[DFT-HSE06] tetragonal Ru2Ge3: volume = 15 Å³/atom [observed: volume 14.76 Å³/atom (diffraction)]
[SevenNet-l3i5 (machine-learned potential)] RhCu2In (space group P4/mmm) (remark: without LO-TO splitting): highest zone-center phonon = 197 cm-1